DFT results

formula  symmetry  system  theory  remark  result  experimental value
Nd2(C4H4O4)2(C2O4)·2H2O  P-1  -  r2SCAN+rVV10  -  mass density 2.90 g cm⁻³; decomposition energy (negative if stable) 89 meV per atom  -
TlZnF3  #221  -  DFT-HSE06  -  net spin moment 0.00 μ_B/atom  -
ordered TlTe0.5S1.5  #62  neutral S vacancy defect, sulfur chemical potential at its upper limit  DFT-r2SCAN  -  defect formation enthalpy ΔHf 0.69 eV  -
NiSi64  R-3m  -  DFT-r2SCAN  -  particle elongation (Gibbs–Wulff construction) 1.13; degree of flatness of the equilibrium particle shape 1; surface area fraction of the dominant form on the equilibrium crystal shape 42 %; average surface energy of the equilibrium crystal shape 1.487 J/m^2; 5 nm particle formation energy 0.243 eV/atom; equilibrium crystal shape (ECS) sphericity Ψ 0.96  -
B2 RhGa  -  (110) surface plane  DFT-r2SCAN  on (110), with the saddle 0.39 eV below the gas  energy barrier for dissociating gaseous H2 on the surface (r²SCAN) 0 eV  -
ScFeB2  #62  without spin polarization  DFT-r2SCAN  -  volume 10.0 Å^3/atom  -
CaRh2Si  #62  -  DFT-r2SCAN  -  net spin moment 0.00 μ_B/atom  -
Sr2MgWO6  I4/m  -  DFT-HSE06  -  calculated band gap 4.56 eV  band gap 3.6 eV (powder, diffuse reflectance)